First-principles data

Compound  Theory  Enthalpy of formation [eV per atom]  experiment
wurtzite BN  HSE06 hybrid DFT  -1.3  formation enthalpy = -263.2 kJ/mol (powder, 298.15 K, fluorine bomb calorimetry)